Simulation summary

revTPSS run on MgCd3Sn2O6 in P3m1 finished: electronic DOS in a window of about ±0.4 eV centered on the Fermi energy = 0.145 states/eV per atom
PET-OMat-S (machine-learned potential) run on O6ScSn2V in P4/mmm (remark: without LO-TO splitting) finished: ω_max(Γ) = 721 cm^-1
GGA-PBE run on chalcopyrite GeP2Zn, -2% biaxial strain in the (001) plane finished: reciprocal of the direction-averaged inverse hole effective mass = 0.185 m_0, ΔE vs. the undeformed cell = 6.795 meV atom⁻¹, average in-plane stress (tensile positive) = -2.658 GPa; vs measured: unstrained GeP2Zn (I-42d): hole mass 0.5 m_e (260 to 430 K, transport)
DFT-LDA run on Ge4Si7Sn in Cm, +2.25% uniaxial strain along [010] finished: electron band mass = 0.31 m_0
GGA-PBEsol run on Ba2LaO6Ta in R-3 finished: length of lattice vector a = 6.122 angstrom, c = 14.65 angstrom, ρ = 7.232 g/cc, avg. NN distance rNN = 2.171 angstrom
r²SCAN run on ordered Ge1.5Si1.5N4 in Pm, -0.75% biaxial strain in the (001) plane finished: length of lattice vector a = 7.751 angstrom, b-axis length = 2.971 angstrom, c = 7.854 angstrom, ρ = 4.369 g/cc, avg. NN distance rNN = 1.761 angstrom, d_min(Si–first shell) = 1.730 angstrom
PET-OMat-S (machine-learned potential) run on ω-Ti finished: average volume per atom = 17.1 Å³ per atom; vs measured: Ti (P63/mmc): volume 17.66 Å³/atom (diffraction)
GGA-PBEsol run on CoTi2 in Fm-3m finished: formation energy from the elements = -0.04 eV per atom
GGA-PBE run on CaMn2Sb2 in P-3m1, at 6 GPa finished: length of lattice vector a = 4.285 angstrom, c = 7.218 angstrom, ρ = 5.693 g/cc, avg. NN distance rNN = 2.679 angstrom, d_min(Mn–first shell) = 2.580 angstrom, maximum distance from Mn to its first-shell neighbors = 2.942 angstrom; vs measured: CaMn2Sb2 (P-3m1) at ambient pressure: a = 4.536, c = 7.493 Å (single crystal, single-crystal XRD)
PW91 run on W3MoGe2Si6 in C2/m, -3% biaxial strain in the (100) plane finished: electronic DOS in a window of about ±0.4 eV centered on the Fermi energy = 0.154 states/eV per atom
PBE+D3(BJ) run on NbReS2Se2 in P3m1 finished: average volume per atom = 18.9 Å³ per atom
GGA-PBEsol run on ordered W0.5Mo0.5O3 in Pmm2 finished: lowest Γ-point phonon frequency excluding acoustic modes (imaginary reported as negative) = -290.4 cm^-1